Calculated properties

YBiO4 [I41/amd] / PBE / bulk elastic modulus 107 GPa
PtAlPb [Imma] / PBE / average volume per atom 20.2 Å³ per atom
zinc germanium nitride [Ima2, #46], at p = 5 GPa / vdW-DF-cx / average DOS within approximately ±0.2 eV of the Fermi level 0.114 states/eV per atom
ScBa2NbO6 [P4/mmm], +1.6% biaxial strain in the (001) plane, other dimensions held / r2SCAN / theoretical electronic band gap 0.90 eV
CoNi3Si8 [I4/mmm, #139] / rev-vdW-DF2 (remark: doubtful: it includes the strain energy of another functional's geometry) / total-energy difference E − E(ordered P4/mmm) -4.405 meV atom⁻¹
ordered Si0.5Ge0.5 [P3m1, #156], +1.6% biaxial strain parallel to (0001), zero out-of-plane strain / Tersoff (force field) (remark: without LO-TO splitting) / highest optical phonon frequency at Γ 489 cm⁻¹; vs experiment: Si0.5Ge0.5 (diamond-type random alloy, Fd-3m): highest zone-centre phonon 490 cm⁻¹ (film, 300 K, Raman scattering)
MgZn6O7 [C2/m], +2.4% uniaxial strain along [010] / PBEsol / maximum distance from Zn to its first-shell neighbors 2.167 angstrom / average transverse strain -0.712 %
BN [F-43m] / AM05 / theoretical electronic band gap 4.30 eV; vs experiment: band gap 6.0 eV (cubic)
PbHgSeTe [R3m, #160] / PET-MAD-S 1.6 (machine-learned potential) / E_form -0.32 eV atom⁻¹
MgPb2SSe2 [P-3m1, #164] / LDA / average volume per atom 24.0 Å³ per atom
ZrSeTe, sheet, -0.8% in-plane uniaxial strain perpendicular to the shortest lattice vector / PET-OMat-S (machine-learned potential) / strain energy per atom 0.402 meV atom⁻¹ / uniaxial stress (tension positive) -0.365 N/m
antimony(III) telluride [R-3m, #166] / vdW-DF-cx / E_form -0.14 eV atom⁻¹; vs experiment: formation enthalpy -56.5 kJ/mol (rhombohedral, 298 K)